First-principles data

With PBEsol, we obtain for 2H-CuGaO2 in P63/mmc a lowest optical phonon at the zone centre (negative if imaginary) of 54.27 cm⁻¹, a mean electronic relative permittivity of 5.932 and a long-wavelength refractive index (mean over directions) of 2.436. Calculations on marcasite-type RuAs2 in Pnnm (+0.5% strain applied along the [010] axis) with WC yield a lowest optical phonon at the zone centre (negative if imaginary) of 128.1 cm⁻¹. Calculations on ScCd2VO6 in P4/mmm with PET-OMat-S (machine-learned potential) yield a lowest optical phonon at the zone centre (negative if imaginary) of -433.5 cm⁻¹. With SevenNet-0 (machine-learned potential), we obtain for Nb3RuCN2 in I4mm a lowest optical phonon at the zone centre (negative if imaginary) of -60.16 cm⁻¹. With RPBE, we obtain for R8 Si in R-3 a lowest optical phonon at the zone centre (negative if imaginary) of 134.3 cm⁻¹. Calculations on hexagonal WSi2 with MACE-MPA-0+D3(BJ) (machine-learned potential) yield a lowest optical phonon at the zone centre (negative if imaginary) of 129.0 cm⁻¹. Calculations on rock-salt PbTe in Fm-3m (-0.75% uniaxial strain along [111]) with PBE yield a lowest optical phonon at the zone centre (negative if imaginary) of 24.51 cm⁻¹. With PET-OMAD-S (machine-learned potential), we obtain for ordered AlP0.25As0.5Sb0.25 in Pm ((010)-plane biaxial strain: -2.25%, cell clamped out of plane) a lowest optical phonon at the zone centre (negative if imaginary) of 47.51 cm⁻¹. With PBE, we obtain for KBiTe2 in R-3m a lowest optical phonon at the zone centre (negative if imaginary) of 61.31 cm⁻¹. Calculations on ordered Sn0.375Si0.625 in R3m with SevenNet-0 (machine-learned potential) yield a lowest optical phonon at the zone centre (negative if imaginary) of 39.65 cm⁻¹. Calculations on Ag2NiSn in Pm with PW91 yield a lowest optical phonon at the zone centre (negative if imaginary) of 47.34 cm⁻¹. With TPSS, we obtain for NaLiCl2 in P4/mmm (remark: doubtful) a lowest optical phonon at the zone centre (negative if imaginary) of -49.50 cm⁻¹. With PET-OMAD-S+D3(BJ) (machine-learned potential), we obtain for InSbS3 in R3m a lowest optical phonon at the zone centre (negative if imaginary) of 59.12 cm⁻¹. Calculations on ZnSe in P6_3mc (keeping the ZnS lattice) with PBEsol yield a lowest optical phonon at the zone centre (negative if imaginary) of 26.82 cm⁻¹, a mean electronic relative permittivity of 7.133 and a long-wavelength refractive index (mean over directions) of 2.671. When unstrained ZnSe (F-43m) is measured, the electronic permittivity is 5.7 and the refractive index is 2.44 (in the infrared). With PET-OMAD-S (machine-learned potential), we obtain for V2HfCN2 in P3m1 a lowest optical phonon at the zone centre (negative if imaginary) of 129.7 cm⁻¹. Calculations on ordered In0.5Ga0.5Sb0.375As0.625 in P3m1 with MACE-MPA-0 (machine-learned potential) yield a lowest optical phonon at the zone centre (negative if imaginary) of 21.80 cm⁻¹. With MACE-MPA-0 (machine-learned potential), we obtain for fluorite-type PtSn2 in Fm-3m a lowest optical phonon at the zone centre (negative if imaginary) of 108.9 cm⁻¹. Calculations on SiGe in Pmma (+2.4% biaxial strain in the (100) plane) with PW91 yield a lowest optical phonon at the zone centre (negative if imaginary) of 103.5 cm⁻¹. Calculations on Mn3InO6 in R3 with PET-OMat-S (machine-learned potential) (remark: not the ground state) yield a lowest optical phonon at the zone centre (negative if imaginary) of -341.1 cm⁻¹. With PBE, we obtain for YAlO3 in R-3c a lowest optical phonon at the zone centre (negative if imaginary) of 25.06 cm⁻¹, a mean electronic relative permittivity of 4.238, a long-wavelength refractive index (mean over directions) of 2.059 and a birefringence (extraordinary less ordinary index) of -0.047. In the lab, YAlO3 (Pnma) shows a refractive index of 1.95 and a size of the birefringence of 0.017 (single crystal, at 589 nm). In the lab, YAlO3 (orthorhombic distorted perovskite (Pbnm), Pnma) shows an electronic permittivity of 3.7 (single crystal, along c, 300 K, spectroscopic ellipsometry). With PET-OMat-S (machine-learned potential), we obtain for SMoO6 in P4/mbm a lowest optical phonon at the zone centre (negative if imaginary) of -543.8 cm⁻¹. With vdW-DF, we obtain for ordered Mg0.5Cd0.5S0.5Se0.5 in R3m (+2.4% strain applied along the [0001] axis) a lowest optical phonon at the zone centre (negative if imaginary) of 53.60 cm⁻¹. Calculations on ZrTi3Si4 in Pm with PET-OMAD-S (machine-learned potential) yield a lowest optical phonon at the zone centre (negative if imaginary) of 161.0 cm⁻¹. With SevenNet-0 (machine-learned potential), we obtain for Lu3ScS4 in Pm-3m a lowest optical phonon at the zone centre (negative if imaginary) of 70.38 cm⁻¹. Calculations on Zr3Si3N8 in Pm with PET-MAD-S 1.6 (machine-learned potential) yield a lowest optical phonon at the zone centre (negative if imaginary) of 42.22 cm⁻¹. Calculations on rutile SnO2 in P4_2/mnm (under biaxial strain of +3% in the (001) plane) with PW91 yield a lowest optical phonon at the zone centre (negative if imaginary) of 93.14 cm⁻¹. With Stillinger-Weber (force field), we obtain for ordered HgTe0.25Se0.25S0.5 in Cm a lowest optical phonon at the zone centre (negative if imaginary) of 44.13 cm⁻¹. With PET-OMat-S (machine-learned potential), we obtain for WPt in P4/nmm a lowest optical phonon at the zone centre (negative if imaginary) of 50.36 cm⁻¹. With PET-MAD-S 1.6+D3(BJ) (machine-learned potential), we obtain for Cd2SSe in P-4m2 a lowest optical phonon at the zone centre (negative if imaginary) of 44.54 cm⁻¹. Calculations on Sc4Al3N7 in C2/m with PET-OMat-S (machine-learned potential) yield a lowest optical phonon at the zone centre (negative if imaginary) of 119.4 cm⁻¹. With MACE-MPA-0 (machine-learned potential), we obtain for CaPbZr2O6 in P4/mmm a lowest optical phonon at the zone centre (negative if imaginary) of -152.8 cm⁻¹. With MACE-MPA-0 (machine-learned potential), we obtain for Li2PbSb2O7 in I4/mmm a lowest optical phonon at the zone centre (negative if imaginary) of 17.34 cm⁻¹.